First-principles data

| formula | symmetry | system | method | remark | result | experiment |
|---|---|---|---|---|---|---|
| Pt3CuAl2 | P4/mmm | - | optB86b-vdW | - | computed bandgap energy 0.00 eV | - |
| BP | P63/mmc | - | DFT (PBEsol) | - | average volume per atom 10.1 A^3/atom | BP (F-43m): volume = 11.68 Å³/atom (diffraction) |
| ZrVNb2N4 | Pmm2 | with the lattice vectors of ZrTaNb2N4 | PBEsol+DMFT | - | computed bandgap energy 0.00 eV | - |
| L21 HfAu2In | - | - | vdW-DF2 | without LO-TO splitting | maximum zone-center phonon frequency (no LO-TO splitting) 104 cm⁻¹ | - |
| chalcopyrite CuAlSe2 | I-42d | - | Hartree-Fock | - | average volume per atom 24.7 A^3/atom | volume = 21.54 Å³/atom (diffraction) |
| LuWN3 | P21/m | - | DFT (r2SCAN) | - | transverse elastic wave velocity in the polycrystal 2.272 km s⁻¹; Debye temperature (elastic) 307.5 K | - |
| Si2N2O | Cmc21 | - | GW (G₀W₀@PBEsol) | - | computed lowest direct bandgap 7.137 eV | - |
| Ag2InAlTe4 | I-4 | - | PET-OMat-S+D3(BJ) (machine-learned potential) | - | c44 18.99 GPa; ν_H 0.364; v_L (polycrystal) 3.325 km s⁻¹; transverse elastic wave velocity in the polycrystal 1.538 km s⁻¹; Debye temperature (elastic) 162.9 K | - |
| chalcopyrite ZnSnAs2 | - | - | DFT (PBEsol) | - | average volume per atom 25.0 A^3/atom | volume = 25.04 Å³/atom (diffraction) |
| CdZnAl2In2O8 | Cm | - | DFT (r2SCAN) | - | computed bandgap energy 1.89 eV | - |
| Ta2RhSi2 | P4/mbm | - | DFT (r2SCAN) | - | DOS near E_F (about ±0.2 eV) 0.553 states/eV per atom | - |
| Y3NbO7 | Cmcm | - | DFT (PBEsol) | - | average volume per atom 12.8 A^3/atom | - |
| HfVAl2 | P4/mmm | - | DFT (r2SCAN) | - | average volume per atom 16.3 A^3/atom | - |
| MgSc2In | Pmmm | - | hybrid DFT (HSE06) | - | bulk elastic modulus 62 GPa | - |
| Na2AuCoO4 | Pm | - | hybrid DFT (HSE06) | - | computed bandgap energy 3.60 eV | - |
| stannite Cu2HgSiTe4 | - | under biaxial strain of +1% in the (110) plane | OFR2 | doubtful: the gap is so narrow that the bands may be crossed or inverted | computed bandgap energy 0.04 eV | - |
| KGeO6I | P312 | +1.2% uniaxial strain along [1-100] | PBEsol0 | - | average volume per atom 14.4 A^3/atom | - |
| Sc2B2O4SeS | Cm | - | DFT (LDA) | doubtful: it includes the strain energy of another functional's geometry | formation energy -2.59 eV atom⁻¹ | - |
| rock-salt CaSe | Fm-3m | +1.5% uniaxial strain along [111], other dimensions held | DFT (LDA) | - | strain energy 1.577 meV atom⁻¹; uniaxial stress (tension positive) 1.421 GPa | - |
| MgTl2SiTe4 | I-42m | +3% [100] uniaxial strain, lateral dimensions fixed | hybrid DFT (HSE06) | - | ⟨d_NN⟩ 2.814 Å; distance from magnesium to the closest atom in its first coordination shell 2.824 Å; maximum distance from Mg to its first-shell neighbors 2.824 Å | - |
| AlB3P3As | Pm | - | WC | - | computed lowest direct bandgap 0.614 eV | - |
| ScTiP2 | I41/amd | - | PET-OMAD-S (machine-learned potential) | without LO-TO splitting | maximum zone-center phonon frequency (no LO-TO splitting) 413 cm⁻¹ | - |
| ScBr2Cl | C2/m | - | r2SCAN+D3(BJ) | - | average volume per atom 29.3 A^3/atom | - |
| NbAuIn2 | P4/mmm | - | hybrid DFT (HSE06) | - | formation energy -0.14 eV atom⁻¹ | - |